DFT results

Q: What does r²SCAN give for Ni8Pd3As4 (Fm-3m)?
A: The ΔE_f is -0.27 eV atom⁻¹.

Task: estimate the HSEsol result for Zn3TeSe2 (Cc).
Answer: ΔE_f -0.76 eV atom⁻¹

Q: What does HSE give for Sc4In2O9 (P-3c1)?
A: The ΔE_f is -2.99 eV atom⁻¹.

Task: estimate the r2SCAN+rVV10 result for ZrP2Se6 (R3).
Answer: ΔE_f -0.59 eV atom⁻¹

Q: What does HSE give for rutile-type FeF2?
A: The ΔE_f is -2.60 eV atom⁻¹.
As measured, it has a formation enthalpy of -711.3 kJ/mol (298 K).

Q: What does r2SCAN+rVV10 give for SnSe2 (R-3m)?
A: The ΔE_f is -0.44 eV atom⁻¹.
In the lab, SnSe2 (P-3m1) shows a formation enthalpy of -120 kJ/mol, or -0.43 eV/atom (298 K, thermochemical tables).

Task: estimate the r2SCAN+U result for Cr2Nb2O11 (R-3m).
Answer: ΔE_f -2.23 eV atom⁻¹

Q: What does r2SCAN+U give for CuAsO4 (C2/c)?
A: The ΔE_f is -1.00 eV atom⁻¹.

Task: estimate the r2SCAN0 result for double perovskite Ba2MgWO6.
Answer: ΔE_f -2.99 eV atom⁻¹

Q: What does r2SCAN+rVV10 give for Hg4Te3Se (P-4m2)?
A: The ΔE_f is -0.17 eV atom⁻¹.

Q: What does r²SCAN give for CaHo2ZrN4 (I4/mmm)?
A: The ΔE_f is -1.86 eV atom⁻¹.

Q: What does r²SCAN give for ilmenite-type NaNbO3 (R-3)?
A: The ΔE_f is -2.74 eV atom⁻¹.
Experiment gives NaNbO3 (Pbcm) a formation enthalpy of -1315.9 kJ/mol (298 K).

Q: What does r2SCAN+rVV10 give for Ag2CdSnSe3S (Pc)?
A: The ΔE_f is -0.40 eV atom⁻¹.

Task: estimate the r2SCAN+D4 result for As10Se3 (R-3m).
Answer: ΔE_f -0.03 eV atom⁻¹

Task: estimate the GGA-PBEsol result for YGe3 (Cmcm).
Answer: ΔE_f -0.54 eV atom⁻¹

Task: estimate the r²SCAN result for La2Rh2Sn (C2/c).
Answer: ΔE_f -0.88 eV atom⁻¹